Experiment gives TiNbCN (alloy, Fm-3m) a Young's modulus of 460 GPa (sound velocity). At the MACE-MPA-0 (machine-learned potential) level, TiNbCN (P4/mmm, No. 123) shows a Hill shear modulus of 174.3 GPa, an isotropic Young's modulus in the Voigt–Reuss–Hill (VRH) scheme of 436.9 GPa, an elastic stiffness c11 of 507.3 GPa, an elastic stiffness c12 of 255.3 GPa, an elastic stiffness c13 of 111.7 GPa and an elastic stiffness c33 of 685.5 GPa.